Simulation summary

Q: What does HSE give for tetragonal Mg3ZnSe4 in I-42m, #121?
A: The calculated smallest valence-to-conduction band gap at the same k-point is 3.259 eV and the orientationally averaged effective hole mass (harmonic average) is 0.467 m_e.

Task: estimate the MACE-MPA-0 (machine-learned potential) result for trigonal La2YO3 in P-3m1, #164 (ε_biax = +2.4% in the (0001) plane, all other strains zero) (remark: without LO-TO splitting).
Answer: highest phonon wavenumber at q = 0 (without LO–TO splitting) 312 1/cm

Q: What does LDA give for tetragonal MgC2 in P4_2/mnm, #136?
A: The lowest zone-center optical phonon frequency (negative if imaginary) is -109.9 1/cm, the average ε∞ is 4.303, the n_avg (long-wavelength limit, mean over directions) is 2.074 and the Δn (ne − no) is -0.171.

Q: What does optB88-vdW give for tetragonal Y3LiCu2 in P4/mmm, #123?
A: The mean density of states in a window of roughly ±0.2 eV centred on EF is 0.713 states/eV per atom.

Task: estimate the LDA result for RhAlCl6 in C2.
Answer: ΔEf -1.5 eV atom⁻¹

Q: What does LAK give for NiAs-type MgSe (+3% (0001) biaxial strain)?
A: The strain energy per atom is 17.23 meV per atom and the half-trace of the in-plane stress tensor (compression negative) is 4.249 GPa.

Q: What does r²SCAN give for orthorhombic Mg2VO3 in Immm, #71?
A: The a-axis length is 2.959 Å, the unit cell dimension b is 4.251 Å, the c-axis length is 9.061 Å, the theoretical density is 4.299 g cm⁻³ and the mean distance to the closest neighbouring atom is 2.089 Å.

Q: What does HSE give for cubic K2TiRuO6 in Fm-3m, #225 (remark: without LO-TO splitting)?
A: The highest phonon wavenumber at q = 0 (without LO–TO splitting) is 831 1/cm.

Q: What does r²SCAN give for rhombohedral Sn4SSeTe2 in R-3m, #166 (lattice fixed to that of Pb4SSeTe2)?
A: The lowest zone-center optical phonon frequency (negative if imaginary) is -92.89 1/cm.

Task: estimate the HISS result for orthorhombic Y2Ir2Ga in Immm, #71.
Answer: mean density of states in a window of roughly ±0.2 eV centred on EF 0.320 states/eV per atom, arithmetic mean of the Voigt and Reuss shear moduli 46.93 GPa, VRH Young's modulus 126.5 GPa, isotropic Poisson ratio (VRH) 0.348, longitudinal sound velocity vl (polycrystalline) 4.373 km/s and transverse acoustic velocity vT in polycrystalline form 2.113 km/s

Q: What does GGA-PBEsol give for Sr2NiCuAs2 in P-6m2?
A: The calculated energy band gap is 0.0 eV.

Task: estimate the r²SCAN result for tetragonal Ca4AuCu in I422, #97 (-1% (001) biaxial strain).
Answer: a-axis length 7.158 Å, c-axis length 6.709 Å, theoretical density 4.065 g cm⁻³, mean distance to the closest neighbouring atom 3.112 Å, shortest center-to-vertex distance in the Cu coordination polyhedron 3.112 Å and first-shell Cu bond distance (max.) 3.355 Å

Q: What does PBEsol+SOC give for CaOsRuO6 in P312 (on the lattice of SrOsRuO6)?
A: The largest local spin magnetic moment μ_spin is 0.000 Bohr magnetons.

Q: What does GGA-PBEsol give for orthorhombic CrIr in Pmma, #51 (remark: without LO-TO splitting)?
A: The highest phonon wavenumber at q = 0 (without LO–TO splitting) is 279 1/cm.

Q: What does r²SCAN give for tetragonal AgCuAl4 in P4/mcc, #124 (lattice fixed to that of IrCuAl4)?
A: The mean density of states in a window of roughly ±0.4 eV centred on EF is 0.321 states/eV per atom.

Q: What does TPSS give for hexagonal HfCoP in P-62m, #189 (lattice fixed to that of NbCoP)?
A: The mean density of states in a window of roughly ±0.2 eV centred on EF is 0.586 states/eV per atom.

Q: What does r2SCAN+rVV10 give for triclinic AuSeCl in P-1, #2 (remark: doubtful)?
A: The orientationally averaged effective hole mass (harmonic average) is 1.563 m_e.

Task: estimate the TM result for hexagonal Ru3Ni in P-6m2, #187 (remark: doubtful: it includes the strain energy of another functional's geometry).
Answer: ΔEf 0.1 eV atom⁻¹

Task: estimate the CAM-B3LYP result for rhombohedral GaAlN2 in R-3m, #166 (pressure: 9 GPa).
Answer: calculated smallest valence-to-conduction band gap at the same k-point 7.654 eV

Q: What does GW (G0W0@r2SCAN) give for rhombohedral Cd2YBiO6 in R3, #146?
A: The calculated smallest valence-to-conduction band gap at the same k-point is 2.619 eV.

Task: estimate the r²SCAN result for Sn2Si7C in R3m (+1.5% biaxial strain in the (0001) plane).
Answer: mean density of states in a window of roughly ±0.2 eV centred on EF 0.063 states/eV per atom, strain energy per atom 5.517 meV per atom and half-trace of the in-plane stress tensor (compression negative) 2.860 GPa

Task: estimate the SevenNet-l3i5 (machine-learned potential) result for tetragonal In2Si in I4/mcm, #140 (lattice fixed to that of In2Al) (remark: doubtful: it relaxed to a cell whose proportions differ from the given one's by over 8%; without LO-TO splitting).
Answer: highest phonon wavenumber at q = 0 (without LO–TO splitting) 128 1/cm

Q: What does GGA-PBEsol give for LiMg2AlTe4 in I-42m (at 1.5 GPa)?
A: The atomic volume is 30 Å³ per atom.

Q: What does HSE give for tetragonal MgZnO2 in P4/nmm, #129 ([100] axis strained uniaxially by +3%)?
A: The calculated smallest valence-to-conduction band gap at the same k-point is 4.542 eV.
In experiments on MgZnO2 (alloy, P63mc), the band gap is 4.5 eV (film).